When WMo3S5Se3 (Pm) is calculated with rev-vdW-DF2, the volume is 19.0 Å³ per atom.

When InScAlGaO6 (R3) is calculated with SevenNet-0 (machine-learned potential), the volume is 10.9 Å³ per atom.

Experiment gives TiO2 (P42/mnm) a volume of 10.40 Å³/atom (diffraction). We ran rigid-ion Morse (force field) on TiO$_2$ (P3$_2$21) and found that its volume is 19.2 Å³ per atom.

When VPtNi (Imm2) is calculated with PBEsol, the volume is 12.6 Å³ per atom.

We ran PBEsol on TiSn3S4Te4 (C2/m) and found that its volume is 26.8 Å³ per atom.

We ran PBEsol on Al$_3$GaAs$_4$ (P-43m) and found that its volume is 23.2 Å³ per atom.

We ran PBEsol on HgZnSeTe (R3m) and found that its volume is 28.2 Å³ per atom.

We ran PBE on InGa$_2$P$_2$As (Imm2) and found that its volume is 23.5 Å³ per atom.

As measured, CdCl2 (R-3m) has a volume of 24.94 Å³/atom (diffraction). When CdCl$_2$ (P-4m2) is calculated with PET-OMAD-S+D3(BJ) (machine-learned potential), the volume is 26.5 Å³ per atom.

We ran LDA on CdHgSSe (P3m1) and found that its volume is 25.9 Å³ per atom.

When GaB$_5$Sb$_3$As$_3$ (Cm) is calculated with r2SCAN, the volume is 17.3 Å³ per atom.

We ran PET-OMat-S (machine-learned potential) on Si$_2$SnGe (P31m) and found that its volume is 24.7 Å³ per atom.

We ran PET-OMAD-S (machine-learned potential) on In$_2$GaAsP$_2$ (P4mm) and found that its volume is 20.7 Å³ per atom.

We ran PBEsol on Si$_3$C$_2$Ge (I-4m2) and found that its volume is 13.2 Å³ per atom.

When Cd$_3$Hg$_3$Be$_5$ZnS$_{12}$ (P31m) is calculated with PBE, the volume is 20.5 Å³ per atom.

In experiments on Ag (Fm-3m), the volume is 16.87 Å³/atom (diffraction). When Ag is calculated with SCC-DFTB (tight binding), the volume is 19.3 Å³ per atom.

When Ga$_5$Al$_3$N$_3$Sb$_3$As$_2$ (P3m1) is calculated with LDA, the volume is 19.4 Å³ per atom.

Experimentally, ZnGeN2 (Pna21) has a volume of 11.40 Å³/atom (diffraction). We ran PBE on ZnGeN2 (P21/c) and found that its volume is 12.4 Å³ per atom.

We ran rigid-ion Morse (force field) on BaSr2Ti3O9 (P-3m1) and found that its volume is 12.3 Å³ per atom.

We ran SevenNet-l3i5+D3(BJ) (machine-learned potential) on chalcopyrite MgSiAs2 (I-42d) and found that its volume is 23.1 Å³ per atom.

When MoSSe (P6$_3$mc) is calculated with PET-MAD-S 1.6+D3(BJ) (machine-learned potential), the volume is 19.1 Å³ per atom.

Experimentally, Mg2As2O7 (C2/m) has a volume of 11.77 Å³/atom (diffraction). When thortveitite-type Mg$_2$As$_2$O$_7$ is calculated with PBEsol, the volume is 11.9 Å³ per atom.

We ran optB88-vdW on HfZr$_3$C$_2$N$_2$ (Cmmm) and found that its volume is 12.4 Å³ per atom.

When SrScSn$_2$Si$_2$ (Amm2) is calculated with PBEsol, the volume is 22.7 Å³ per atom.

We ran PBEsol on L11 NiCu and found that its volume is 10.8 Å³ per atom.

Measurements on SrTiO3 (I4/mcm) find a volume of 11.84 Å³/atom (diffraction). We ran rigid-ion Morse (force field) on tetragonal SrTiO$_3$ (I4/mcm) (remark: doubtful) and found that its volume is 12.1 Å³ per atom.

We ran PBE on TiLi (Pm-3m) (remark: doubtful) and found that its volume is 16.2 Å³ per atom.

When VCo3 (P6/mmm) is measured, the volume is 11.21 Å³/atom (diffraction). We ran PET-OMat-S (machine-learned potential) on VCo$_3$ (I4/mmm) and found that its volume is 11.1 Å³ per atom.

We ran SevenNet-l3i5 (machine-learned potential) on InGa2Al2Sb5 (Cm) and found that its volume is 31.2 Å³ per atom.

When RuRh$_3$Al$_4$ (Im-3m) is calculated with PBEsol, the volume is 13.1 Å³ per atom.

When Co$_2$NiSi$_6$ (I4/mmm) is calculated with PBEsol, the volume is 12.6 Å³ per atom.

When CoNiGeSi (P2$_1$) is calculated with PBE, the volume is 11.9 Å³ per atom.